DFT results

Formula & Space group & Case & Theory & Remark & Result & expt. \\
\hline
Co₂Ge₂NbV & Pm & Ni incorporated on the Co sublattice (site 1 of 8), substitution level 1/16 & HSE06 & - & calculated widest gap in the density of states around E_F 1.383 eV; calculated occupied-unoccupied gap 0.000 eV & - \\
CuSbSe & Pnma & - & HSE06 & - & calculated widest gap in the density of states around E_F 0.564 eV; calculated occupied-unoccupied gap 0.564 eV & - \\
Al₂InNP₂ & I4̄m2 & neutral antisite Al on the P sublattice, periodic cell with 30 atoms & DSH & - & calculated widest gap in the density of states around E_F 0.696 eV; calculated occupied-unoccupied gap 0.505 eV & - \\
K2LiBO3 & C2 & Zn substituting for B, 1 in 4 & DD-r²SCANH & doubtful & calculated widest gap in the density of states around E_F 3.563 eV & - \\
Sr2Zn3O5 & Immm & neutral O vacancy (site 2 of 3), 50-atom cell & PBEsol & - & calculated widest gap in the density of states around E_F 0.334 eV; calculated occupied-unoccupied gap 0.334 eV & - \\
zinc orthosilicate-V & Imma & B incorporated on the Si sublattice, substitution level 1/4 & DD-r²SCANH & - & calculated widest gap in the density of states around E_F 4.101 eV; calculated occupied-unoccupied gap 1.026 eV; largest atomic spin magnetic moment 0.424 μ_B & undoped Zn2SiO4 (willemite, R-3): band gap = 5.4 eV \\
FeGa3 & P42/mnm & Ru substituting for Fe, 1 in 8 & N12-SX & - & calculated widest gap in the density of states around E_F 0.875 eV; calculated occupied-unoccupied gap 0.875 eV & - \\
scheelite-type zirconium orthosilicate & - & - & evGW@r²SCAN & - & calculated widest gap in the density of states around E_F 6.963 eV; calculated occupied-unoccupied gap 6.963 eV & ZrSiO4 (I41/amd): band gap = 7.1 eV (estimate from synchrotron-excited luminescence spectra) \\
Cs4Fe2O5 & C2/c & neutral O vacancy (site 2 of 3), 44-atom cell & HSEsol & not the ground state & calculated widest gap in the density of states around E_F 1.675 eV; calculated occupied-unoccupied gap 1.675 eV; net magnetic moment of the simulation cell (spin only) 38 μ_B; largest atomic spin magnetic moment 3.851 μ_B & - \\
Cu₂RbS₄V & Ama2 & O incorporated on the S sublattice (next to 2 Cu and 1 V), substitution level 1/16 & HSE06 & - & calculated widest gap in the density of states around E_F 2.208 eV; calculated occupied-unoccupied gap 2.208 eV & undoped Cu2RbS4V (Ama2): band gap = 1.45 eV (optical measurement) \\
CsRbMgSn & Amm2 & neutral Mg vacancy, 32-atom cell & DD-r²SCANH & doubtful: a hybrid seldom loses a moment, so this one has probably kept a false state from its start & calculated widest gap in the density of states around E_F 0.615 eV; calculated occupied-unoccupied gap 0.615 eV; net magnetic moment of the simulation cell (spin only) 0.000 μ_B; largest atomic spin magnetic moment 0.225 μ_B & - \\
AlGaNP & Pmn2₁ & neutral N interstitial, periodic cell with 32 atoms & PBEsol & doubtful & calculated widest gap in the density of states around E_F 0.360 eV & - \\